Simulation summary

ordered Ta2.5Nb0.5Si (space group P-4m2, tetragonal) | r²SCAN+D3(BJ)-ATM+SOC | volume 16.4 Å³ per atom
Pd3Au (space group I4/mmm), -1.5% biaxial strain in the (100) plane | PET-OMat-S (machine-learned potential) | volume 15.8 Å³ per atom
delta-TiN | optPBE-vdW | volume 9.7 Å³ per atom; vs experiment: volume = 9.49 Å³/atom (diffraction)
SrZnO2 (space group Cmcm, orthorhombic) | BLYP | volume 14.8 Å³ per atom; vs experiment: SrZnO2 (Pnma): volume = 13.90 Å³/atom (diffraction)
ZnSiN2 (space group R3m) | BLYP+D3(BJ) | volume 10.6 Å³ per atom
HfSe3 (space group P2_1/m, monoclinic) | r²SCAN+D3(BJ) | volume 23.6 Å³ per atom
ordered BaMg0.5Cd1.5Ge2 (space group C222, orthorhombic), -0.5% biaxial strain in the (001) plane | PET-OMAD-S (machine-learned potential) | volume 24.0 Å³ per atom
Ca2Pd3Zn (space group R-3m, rhombohedral) | DFT-HSE06 | volume 19.1 Å³ per atom